Crystal  Space group  Case  Method  Result  experimental value
Ca3Sn2O7  Cmc21  -  r²SCAN0  calculated bandgap 5.87 eV  -
LuMgCuAs2  P3m1  -  r2SCAN  mass per unit volume 6.89 g/cc; energy relative to the most stable decomposition products 28 meV/atom; cohesive energy (E_coh) 4.05 eV/atom  -
Mg2BiN  R-3m  -  r²SCAN+rVV10  G-modulus 40 GPa; E-modulus 103 GPa  -
La4Ti3O12  R-3  (0001) surface, atoms: as cut  r²SCAN+rVV10  semilocal IP 4.13 eV; electron affinity (semilocal DFT) 0.71 eV  -
Hf2ZrN4  Pnma  -  the study of doping limits (r²SCAN, against HSE06's band edges)  p-type Fermi level limit above Ev 0.50 eV; n-type doping limit below the conduction band minimum -1.13 eV  -
La2Ag2Sn3  Cmcm  -  r²SCAN+rVV10  magnetization M 0.00 μB per atom  -
HfRhCu2(110) surface  F-43m  -  r²SCAN+rVV10  γ_surf 2.02 J/m2  -
YAgBi2(111) surface  P4/nmm  -  r2SCAN  γ_surf 0.60 J/m2  -
Ca3MnFe12Ti16O48  Cm  -  r²SCAN+U  magnetization M 0.54 μB per atom  -
Sc6Se2S  P21/c  -  r²SCAN+rVV10  volume per atom 20.7 Å3/atom  -
PdSe2O5  C2/c  -  HSE06  calculated bandgap 2.86 eV  -
Hf3TiN2  Pm  -  r2SCAN  calculated bandgap 0.00 eV  -
Ba2CoO4  Pnma  -  HSE06  largest site-resolved magnetic moment 3.03 μB; saturation magnetisation μ_0M_s 0.00 T; energy advantage of parallel spin alignment over the best alternative arrangement -8 meV per magnetic atom  Ba2CoO4 (P21/c): ordered moment = 2.69 μB (for Co, at 5 K, by neutron diffraction, on a single crystal)
Pd3CuGa4  R3  -  r2SCAN  volume per atom 14.5 Å3/atom  -
Sc2TiO5  C2/m  -  r²SCAN+rVV10  formation energy from the elements -3.68 eV/atom  -
KInTe2  I4/mcm  -  r2SCAN  volume per atom 35.2 Å3/atom  volume = 33.53 Å³/atom (diffraction)